TiHfC2 (I4_1/amd) / DFT-r2SCAN / lowest zone-center optical phonon frequency (negative if imaginary): 172.0 cm^-1
CaCl2 (Fm-3m) / DFT (LDA) / atomic volume: 23.2 A^3/atom; vs expt.: CaCl2 (Pnnm): volume 28.09 Å³/atom (diffraction)